| formula | space group | case | expt. | theory | remark | result |
|---|---|---|---|---|---|---|
| monoclinic MnPtSe2S2 | Cm | (1,1) superlattice | - | rMGGAC | - | largest spin moment on one atom 3.470 μB |
| CsErS2 | R-3m | - | - | DFT-PBEsol | - | largest spin moment on one atom 2.751 μB |
| orthorhombic Li2MnCl4 | Cmmm | - | - | WC | - | largest spin moment on one atom 4.311 μB; magnetocrystalline anisotropy (positive for an easy axis) -0.003 meV/atom; magnetocrystalline anisotropy per volume (positive for an easy axis) -0.025 MJ/m³; orbital moment of the most magnetic element 0.006 μB |
| tetragonal MgMnSe2 | P4/mmm | (1,1) superlattice | - | DFT-HSE06 | not the ground state | largest spin moment on one atom 4.557 μB |
| CrWMn2O8 | Amm2 | 1 + 1 superlattice | - | r2SCAN0 | - | largest spin moment on one atom 4.517 μB |
| Ta4MoWFe2 | P4/mmm | 2 + 2 superlattice | - | DFT-r2SCAN | doubtful: differences from other cells or methods may come from unequal k-meshes, smearings or other settings | largest spin moment on one atom 1.828 μB |
| CoF2 | P42/mnm | - | ordered moment = 2.57 μB (for Co, at a low temperature) | TPSS | - | largest spin moment on one atom 2.720 μB |
| monoclinic TiWCoCu | Pm | - | - | DFT-r2SCAN | doubtful | largest spin moment on one atom 1.207 μB |
| Ca2Eu2As2O | Cmm2 | 2 + 2 superlattice | - | PBEsol+U | - | largest spin moment on one atom 6.746 μB |
| EuHCl | P4/nmm | - | - | DFT-PBEsol | - | largest spin moment on one atom 6.635 μB |
| tetragonal BaEuCu2Se2F2 | P4mm | (1,1) superlattice | - | DFT-r2SCAN | - | largest spin moment on one atom 6.565 μB |
| Mn2Ga2Se5 | - | freestanding sheet | - | DFT-HSE06 | not the ground state | largest spin moment on one atom 4.595 μB |
| CrSCl | - | sheet, two layers, parallel, Cl over Cr | - | HISS | - | largest spin moment on one atom 3.025 μB |
| Zn2VSe4 | I-4 | - | - | DFT-HSE06 | - | largest spin moment on one atom 1.205 μB |
| tetragonal Y2FeAu | P4/mmm | - | - | r2SCAN+SOC | doubtful | largest spin moment on one atom 2.214 μB |
| CuCrTe2 | R-3m | - | - | DFT-HSE06 | - | largest spin moment on one atom 3.310 μB |
| tetragonal Mg2Cd2CoCu3 | P4/mmm | (2,2) superlattice | - | DFT (LDA) | doubtful: differences from other cells or methods may come from unequal k-meshes, smearings or other settings | largest spin moment on one atom 0.655 μB |
| CoPd2InSb | P-6m2 | - | - | DFT-PBEsol | doubtful | largest spin moment on one atom 0.202 μB |
| DyAsO4 | I41/amd | - | - | DFT-PBEsol | - | largest spin moment on one atom 4.851 μB; density of states within about 0.4 eV of the Fermi level 0.942 states/eV per atom; spin polarisation near the Fermi level -100 % |
| orthorhombic Li2MnBr2Cl2 | Cmmm | (1,1) superlattice | - | HISS | - | largest spin moment on one atom 4.631 μB |
| tetragonal ErVS4 | I4_1/amd | - | - | r2SCAN0 | - | largest spin moment on one atom 2.952 μB |
| orthorhombic BaSrCuO3 | Pmmn | (2,2) superlattice | - | DFT-r2SCAN | doubtful | largest spin moment on one atom 0.157 μB |
| tetragonal SrMgCoGa2 | P4/mmm | - | - | HISS | doubtful | largest spin moment on one atom 1.273 μB |
| orthorhombic Ta2Nb2Mn3Fe | Pmm2 | (4,4) superlattice | - | DFT-PBEsol | doubtful: differences from other cells or methods may come from unequal k-meshes, smearings or other settings | largest spin moment on one atom 0.908 μB |